Computed values

CaAuZn [Pnma, No. 62] by DFT (r2SCAN) => ΔE_f -0.66 eV per atom
CuAl [Pm-3m] by RPA@r²SCAN => ΔE_f -0.12 eV per atom; vs measured: CuAl (η2, C2/m): formation enthalpy = -39.9 kJ/mol
Ag2AlGaO4 [P-3m1, No. 164], periodic 1/1 multilayer by MACE-MPA-0 (machine-learned potential) => ΔE_f -1.73 eV per atom
Ba2Mg4CoPt [Amm2, No. 38], periodic 1/1 multilayer by mBEEF (remark: doubtful: it includes the strain energy of another functional's geometry) => ΔE_f -0.26 eV per atom
yttrium fluoroselenide [C2/m, No. 12] by DFT (r2SCAN) => ΔE_f -3.17 eV per atom
Sr2Fe2BiAsN [Cm, No. 8], periodic 1/1 multilayer by hybrid DFT (HSE06) (remark: not the ground state; doubtful: it includes the strain energy of another functional's geometry) => ΔE_f -0.04 eV per atom
LiNbO3-type magnesium metatitanate by DFT (r2SCAN) => ΔE_f -3.27 eV per atom; vs measured: MgTiO3 (R-3): formation enthalpy = -1570 kJ/mol, or -3.26 eV/atom (298 K, Kubaschewski's thermochemical tables)
Na2SrS2 [P-3m1, No. 164] by DFT (r2SCAN) => ΔE_f -1.74 eV per atom
TaNbS4 [P3m1, No. 156], periodic 4/4 multilayer by rVV10 => ΔE_f -1.16 eV per atom
Cs4Cd4P2BiSb [P4mm, No. 99], periodic 1/1 multilayer by DFT-PBEsol => ΔE_f -0.33 eV per atom
Hf2Zr2FeCoNi2 [Amm2], 2 + 2 superlattice by SevenNet-0 (machine-learned potential) => ΔE_f -0.41 eV per atom
MgZnC [F-43m, No. 216], periodic 1/1 multilayer by DFT (LDA) => ΔE_f 0.33 eV per atom
CaMgCu2 [P4/mmm] by DFT (r2SCAN) => ΔE_f -0.02 eV per atom
Nb2SiB [P63/mmc] by MACE-MPA-0 (machine-learned potential) => ΔE_f -0.57 eV per atom
LuNiAl2 [Cmcm, No. 63] by DFT-PBEsol => ΔE_f -0.65 eV per atom
Ni5CuIn2 [R-3m, No. 166] by DFT-PBEsol => ΔE_f -0.05 eV per atom